We ran hybrid DFT (HSE06) on NaCl-type BaSe and found that its calculated smallest direct gap is 3.205 eV. Experimentally, it has a smallest direct gap of 3.66 eV (NaCl type, single crystal, 2 K, direct gap at X point).
When WZ InP is calculated with DFT (PBE), the bulk modulus is 60 GPa. In the lab, InP (F-43m) shows a bulk modulus of 72.47 GPa.
When L12 Zn₃Ti (with the lattice vectors of VZn₃) is calculated with DFT (PBE) (remark: without LO-TO splitting), the highest zone-center phonon is 282 cm-1.
When Au₂Pd (space group No. 63) is calculated with EAM (force field), the volume is 16 Å³/atom.
When Cd3HgZn2Te6 (space group P3m1) (at 4.5 GPa) is calculated with SCAN, the electron effective mass is 0.07 m_e.
We ran DFT (PBEsol) on α-PbO₂ (space group No. 60) ((100) biaxial strain, ε = +2%) and found that its lowest optical phonon at the zone centre (negative if imaginary) is 78.82 cm⁻¹.
When a freestanding sheet of SnVTiS₆ (in-plane εxx = εyy = -1%) is calculated with DFT (PBEsol), the work function is 5.8 eV.
We ran DFT (PBE) on AuBiO2 (space group P4mm) and found that its lattice constant a is 4.075 Å, its density is 11.01 g/cm³ and its mean distance to the nearest neighbour is 2.313 Å.
We ran PBEsol0 on ordered CdSe₀.₈Te₀.₂ (space group No. 119) and found that its calculated smallest direct gap is 1.767 eV. Experiment gives CdSe0.8Te0.2 (alloy, P63mc) a band gap of 1.56 eV (film, optical absorption).
When TiSiC₂ (space group No. 186) (+3% biaxial (0001) strain at constant perpendicular cell length) is calculated with hybrid DFT (HSE06), the calculated smallest direct gap is 1.930 eV.
We ran DFT (PBEsol) on AlInNSb (space group No. 156) (+3% [112̄0]/[11̄00] shear strain) and found that its calculated band gap is 0.0 eV.
We ran DFT (PBEsol) on SnSi3O8 (space group C2) (-1.5% biaxial strain in the (001) plane) and found that its longest distance from O to its first shell of neighbours is 1.636 Å and its strain normal to the (001) plane is 0.032 %.
We ran DFT (r2SCAN) on fcc Co and found that its elastic Debye temperature is 514.2 K. When it is measured, the Debye temperature is 410 K (cubic).
We ran DFT (r2SCAN) on Sr2ZrSnO6 (space group Fm-3m) and found that its calculated smallest direct gap is 4.982 eV.
We ran DFT (r2SCAN) on Ga₂IrLi (space group No. 225) ((001) biaxial strain, ε = -3%) and found that its density is 10.31 g/cm³, its mean distance to the nearest neighbour is 2.611 Å, its shortest distance from Ga to its first shell of neighbours is 2.611 Å, its longest distance from Ga to its first shell of neighbours is 2.611 Å and its strain normal to the (001) plane is 5.747 %.
When cubic PbCsBr₃ (P = 1.5 GPa) is calculated with revPBE+SOC, the electron effective mass is 0.12 m_e.
We ran DFT (r2SCAN) on GaAgRe₂ (space group No. 123) (P = 2 GPa) and found that its density of states within about 0.2 eV of the Fermi level is 0.835 states/eV per atom and its mean Fermi velocity is 4.575 10⁵ m/s.
We ran PET-OMat-S (machine-learned potential) on Al2SbAs (space group R3m) (-1.6% biaxial strain in the (0001) plane) (remark: without LO-TO splitting) and found that its highest zone-center phonon is 353 cm-1.
We ran DFT (PBEsol) on MgZnO2 (space group P3m1) (+1% biaxial strain in the (0001) plane) (remark: without LO-TO splitting) and found that its highest zone-center phonon is 526 cm-1.
When Ti₂HfSr₃O₉ (space group No. 123) ((110) biaxial strain, ε = -0.8%) is calculated with DFT (r2SCAN), the energy relative to the unstrained cell is 2.074 meV/atom and the mean in-plane stress, positive in tension is -3.098 GPa.
We ran DFT (PBEsol) on HfCdSi₂O₇ (space group No. 5) ((100) biaxial strain, ε = -2.4%) and found that its lattice constant a is 6.918 Å, its lattice constant b is 8.358 Å, its lattice constant c is 4.621 Å, its density is 5.822 g/cm³, its mean distance to the nearest neighbour is 1.714 Å and its shortest distance from Cd to its first shell of neighbours is 2.199 Å.
When SrRuO3 (space group I4/mcm) is calculated with DFT (PBEsol), the magnetic moment is 0.3 μB/atom. When SrRuO3 (orthorhombic perovskite, Pnma) is measured, the saturation moment per atom is 0.28 μB.
We ran PET-OMAD-S (machine-learned potential) on HfTiCN (space group No. 160) (+3% [0001] uniaxial strain) and found that its energy relative to the unstrained cell is 10.87 meV/atom and its uniaxial stress, positive in tension is 10.90 GPa.
When NbTaAsP (space group No. 25) ((001) biaxial strain, ε = +0.75%) is calculated with revTPSS (remark: doubtful), the density of states within about 0.2 eV of the Fermi level is 0.098 states/eV per atom.
When AgLa₃SiS₇ (space group No. 173) (-1.5% [0001] uniaxial strain) is calculated with PET-OMat-S (machine-learned potential), the volume is 23 Å³/atom. Measurements on unstrained AgLa3SiS7 (P63) find a volume of 22.67 Å³/atom (293 K, diffraction).
We ran PBE+D3(BJ) on ReSnS₃Se (space group No. 156) and found that its density is 6.560 g/cm³, its mean distance to the nearest neighbour is 2.520 Å, its lattice constant a is 3.445 Å, its lattice constant c is 23.65 Å and its mean distance from the Sn site to its 6 nearest neighbours is 2.607 Å.
We ran GFN1-xTB (tight binding) on ordered MoS₁.₅Se₀.₅ (space group No. 156) (-2% [0001] uniaxial strain) (remark: doubtful: it relaxed to a cell whose proportions differ from the given one's by over 8%) and found that its hole mass (harmonic mean over directions) is 1.083 m_e, its energy relative to the unstrained cell is 2.018 meV/atom and its uniaxial stress, positive in tension is -1.852 GPa.
When LaB₆ (space group No. 221) (P = 2 GPa) is calculated with WC, the volume is 10 Å³/atom. As measured, LaB6 (Pm-3m) at ambient pressure has a volume of 10.26 Å³/atom (diffraction).
We ran PET-OMat-S (machine-learned potential) on SnPbCs₂Cl₆ (space group No. 123) (+2.25% [110]/[001] shear strain) and found that its energy relative to the unstrained cell is 0.310 meV/atom and its shear stress is 0.121 GPa.
When NbWSe₃Te (space group No. 156) is calculated with rev-vdW-DF2, the lattice constant a is 3.436 Å, the lattice constant c is 13.11 Å, the density is 7.945 g/cm³, the mean distance to the nearest neighbour is 2.610 Å, the shortest distance from W to its first shell of neighbours is 2.559 Å and the longest distance from W to its first shell of neighbours is 2.733 Å.
We ran DFT (LDA) on beta-SnSe (space group Cmcm) (+2% biaxial strain in the (010) plane) (remark: without LO-TO splitting) and found that its highest zone-center phonon is 173 cm-1.
When HfMg₄SiO₈ (space group No. 216) is calculated with MACE-MPA-0+D3(BJ) (machine-learned potential), the bulk modulus is 157 GPa.